DFT results

With LAK, we obtain for KScHf2O6 (potassium scandium hafnium oxide) in #38 a hole effective mass (harmonic mean over directions) of 1.798 m0.

Calculations on Ba2In2O5 (barium indium oxide) in #46 with DFT (PBEsol) (remark: doubtful) yield a hole effective mass (harmonic mean over directions) of 0.716 m0.

Calculations on zinc-blende AlN (at a pressure of 3 GPa) with DFT (PBE) (remark: doubtful) yield a hole effective mass (harmonic mean over directions) of 0.662 m0.

Calculations on Sc2O2S in I4/mmm with LDA (VWN) yield a hole effective mass (harmonic mean over directions) of 0.620 m0.

With DFT (PBE), we obtain for Y3In2AlN6 in P4mm (remark: doubtful) a hole effective mass (harmonic mean over directions) of 0.854 m0.

Calculations on Li2GeO3 in #36 (biaxial ε_∥ = +1%, (010) plane) with r2SCAN meta-GGA (remark: doubtful) yield a hole effective mass (harmonic mean over directions) of 2.968 m0.

With DFT (PBEsol), we obtain for AlAsO4 in P3121 (+3% biaxial strain in the (0001) plane) a hole effective mass (harmonic mean over directions) of 3.422 m0, a total energy per atom referenced to zero strain of 3.632 meV atom⁻¹ and an average in-plane stress (tensile positive) of 1.621 GPa.

Calculations on KO4Cl in #88 with r2SCAN meta-GGA (remark: doubtful) yield a hole effective mass (harmonic mean over directions) of 4.535 m0.

With DFT (PBEsol), we obtain for NaLaTi2O6 in P4/mmm (remark: doubtful) a hole effective mass (harmonic mean over directions) of 1.226 m0.

With DFT-LDA, we obtain for W4SeTe7 in #156 a hole effective mass (harmonic mean over directions) of 1.169 m0.

Calculations on CdHgSnSe4 (cadmium mercury tin selenide) in #82 with GLLB-SC yield a hole effective mass (harmonic mean over directions) of 0.211 m0.

Calculations on NaLaO2 (sodium lanthanum oxide) in #166 with DFT (PBE) yield a hole effective mass (harmonic mean over directions) of 1.210 m0.

Calculations on cubic ScPb2TaO6 with DFT (PBEsol) yield a hole effective mass (harmonic mean over directions) of 0.458 m0.

With r2SCAN meta-GGA, we obtain for tetragonal Sr2NiMoO6 ([100] axis strained uniaxially by +2%) (remark: doubtful) a hole effective mass (harmonic mean over directions) of 0.681 m0.

With rev-vdW-DF2, we obtain for CrBr3 in R-3 (-1.5% biaxial strain in the (0001) plane) a hole effective mass (harmonic mean over directions) of 2.838 m0, a maximum site-projected spin moment of 2.893 μ_B, a total energy per atom referenced to zero strain of 2.966 meV atom⁻¹ and an average in-plane stress (tensile positive) of -1.168 GPa. When unstrained CrBr3 (rhombohedral layered, R-3) is measured, the ordered moment is 2.74 μB (for Cr, 6 K, neutron powder diffraction).

Calculations on CrO3 (chromium oxide) in #40 with PBE+D3(BJ) (remark: doubtful) yield a hole effective mass (harmonic mean over directions) of 2.548 m0.

Calculations on a sheet of Cd2SSe with DFT (PBEsol) (remark: doubtful: the gap is so narrow that the bands may be inverted) yield a hole effective mass (harmonic mean over directions) of 0.254 m0.

Calculations on Ti2Ni2AlP (titanium nickel aluminum phosphide) in #160 with DFT (PBEsol) yield a hole effective mass (harmonic mean over directions) of 0.728 m0.

With DFT (PBE), we obtain for HfZr2TiO8 (hafnium zirconium titanium oxide) in #82 ([001] axis strained uniaxially by +2%) a hole effective mass (harmonic mean over directions) of 1.591 m0.

With DFT (PBE), we obtain for In3Ga2Al2P7 (indium gallium aluminum phosphide) in #160 (biaxial ε_∥ = +2.4%, (10-10) plane) a hole effective mass (harmonic mean over directions) of 0.223 m0.

With vdW-DF-cx, we obtain for rock-salt RbH a hole effective mass (harmonic mean over directions) of 0.899 m0.

Calculations on WSeO6 in P4mm with revTPSS (remark: doubtful) yield a hole effective mass (harmonic mean over directions) of 1.450 m0.

With DFT (PBE), we obtain for K2SeO in #187 (remark: doubtful) a hole effective mass (harmonic mean over directions) of 2.260 m0.

Calculations on Tl2PbSnF6 (thallium lead tin fluoride) in #123 with r2SCAN meta-GGA yield a hole effective mass (harmonic mean over directions) of 0.281 m0.